First-principles data

Q: What does DFT-PBEsol give for a (010)-oriented surface of LaRb2CsF6 (space group C2/m, no. 12) (7.0 Å thick layer)?
A: The surface energy is 0.2 J/m2.

Task: estimate the r2SCAN+rVV10 result for a (10-10)-oriented surface of MoCoAs2 (space group P63/mmc, no. 194) (14.8 Å thick layer) (remark: doubtful: it includes the strain energy of another functional's geometry).
Answer: surface energy 2.0 J/m2

Task: estimate the DFT-HSE06 result for a (101)-oriented surface of CrTi2 (space group I4/mmm, no. 139) (14.5 Å thick layer) (remark: doubtful: it includes the strain energy of another functional's geometry).
Answer: surface energy 2.5 J/m2

Q: What does DFT-HSE06 give for clinopyroxene FeNaGe2O6 (remark: not the ground state)?
A: The largest spin moment on one atom is 4.162 μB.
When it is measured, the ordered moment is 3.857 μB (for Fe, 1.5 K, neutron powder diffraction).

Task: estimate the DFT-PBEsol result for a (110)-oriented surface of YLa2Mg (space group P4mm, no. 99) (7.8 Å thick layer).
Answer: surface energy 0.9 J/m2

Q: What does DFT-r2SCAN give for neutral Vac_C in CuRbC2 (space group P42/mmc, no. 131) (32-atom cell, chemical potentials of the pure elements)?
A: The defect formation energy is 3.9 eV.

Q: What does PET-OMat-S (machine-learned potential) give for a (110)-oriented surface of Pd3VTi4 (space group P4/mmm, no. 123) (10.2 Å thick layer)?
A: The surface energy is 1.7 J/m2.

Q: What does PET-OMat-S (machine-learned potential) give for Si_Ga in Ga2TaSr3O9 (space group P-3m1, no. 164) (1 out of 4)?
A: The substitution energy is -4.3 eV.